Simulation summary

H-phase AlCTi$_{2}$; revPBE (remark: without LO-TO splitting); top optical phonon: 632 cm-1
portlandite (CaH$_{2}$O$_{2}$); r2SCAN+D4 (remark: without LO-TO splitting); top optical phonon: 3803 cm-1; vs measured: highest zone-centre phonon = 3637 cm⁻¹ (portlandite, powder, FTIR)
KYbW2O8 in C2/c; GGA-PBEsol (remark: without LO-TO splitting); top optical phonon: 912 cm-1
Fe$_{2}$MgO$_{4}$ in Imma, #74; optB86b-vdW (remark: without LO-TO splitting); top optical phonon: 620 cm-1